Computed values

MgYIr$_2$Ge$_2$ (space group P$\bar{3}$m1) / LDA+SOC / calculated band gap: 0.00 eV
Al4Ga2Sb5As (space group R3) / GGA-PBEsol / bulk modulus: 56 GPa
LaYGaGe (space group Amm2) / GGA-PBEsol / volume: 24.5 Å³/atom
Ca$_2$ScAg$_3$ (space group P4/mmm) / HSEsol / density of states within about 0.2 eV of the Fermi level: 0.515 states/eV per atom
AgRhS$_2$ (space group P$\bar{3}$m1) / GGA-PBEsol / formation energy: -0.32 eV/atom
SrPbTi2SnO8 (space group Cm) / r²SCAN-L / volume: 14.2 Å³/atom
CaMg$_2$La (space group Fm$\bar{3}$m) / HISS / volume: 31.9 Å³/atom
FeRhCoSi (space group F$\bar{4}$3m) / HSE06 / formation energy: -0.69 eV/atom
Rh$_3$Si (space group P4/mmm) / r²SCAN (remark: doubtful) / volume: 13.3 Å³/atom
bismuthinite (Bi2S3) (space group Pnma) / HSE06+D3(BJ) / volume: 23.6 Å³/atom; vs expt.: volume 24.91 Å³/atom (diffraction)
Cu3N (space group Pm-3m), +3% uniaxial strain along [111] / HSE06 / lowest optical phonon at the zone centre (negative if imaginary): 96.75 cm⁻¹
Pb$_6$CdSe$_7$ (space group I4/mmm), +1% biaxial strain in the (110) plane, other dimensions held / GW (G0W0 from r²SCAN) (remark: doubtful: the step to a band edge, which was taken from another method's bands, may not hold here) / calculated band gap: 0.96 eV
zincblende aluminium antimonide, -3.6% biaxial strain in the (001) plane / rSCAN / volume: 28.4 Å³/atom; vs expt.: unstrained AlSb (F-43m): volume 28.86 Å³/atom (diffraction)
CsRbK2CdAs2 (space group R3m) / GGA-PBEsol / hole mass (harmonic mean over directions): 1.332 m_e
MgCd$_2$Zn$_5$Te$_8$ (space group P3m1) / GGA-PBEsol / shear modulus (Hill average): 17.99 GPa / Young's modulus (Hill average): 47.62 GPa / elastic constant C11: 69.75 GPa / elastic constant C12: 33.84 GPa / elastic constant C13: 27.62 GPa
BeZn$_3$Te$_4$ (space group P$\bar{4}$m2), -1.2% biaxial strain in the (100) plane / r²SCAN+D3(BJ)-ATM / calculated band gap: 2.15 eV
Sr$_2$AgAuBi$_2$ (space group Cm) / r²SCAN / formation energy: -0.78 eV/atom
KLi$_4$NBr$_2$ (space group R$\bar{3}$m) / GGA-PBEsol / hole mass (harmonic mean over directions): 1.021 m_e / shear modulus (Hill average): 17.16 GPa / Young's modulus (Hill average): 43.40 GPa / elastic constant C11: 49.78 GPa / elastic constant C12: 23.21 GPa
YHBrI (space group P6$_3$mc), at 2 GPa / G0W0+BSE / refractive index at 589 nm with excitons: 2.350
Mg$_2$ScTaO$_6$ (space group R3), +1.5% biaxial strain in the (0001) plane / r²SCAN / strain normal to the (0001) plane: -1.050 %
Ti$_2$CuPd$_5$ (space group I4/mmm), -3.6% biaxial strain in the (001) plane / HSE06 / volume: 14.1 Å³/atom
Au$_3$VSe$_4$ (space group P$\bar{4}$3m), -0.75% biaxial strain in the (110) plane / r²SCAN+rVV10 / energy relative to the unstrained cell: 0.503 meV/atom / mean in-plane stress, positive in tension: -0.413 GPa
YW$_5$ (space group P2/m) / WC / density of states within about 0.4 eV of the Fermi level: 0.647 states/eV per atom
Ru$_3$Ni$_3$Ge$_2$Si (space group P$\bar{6}$2m) / r²SCAN / volume: 12.4 Å³/atom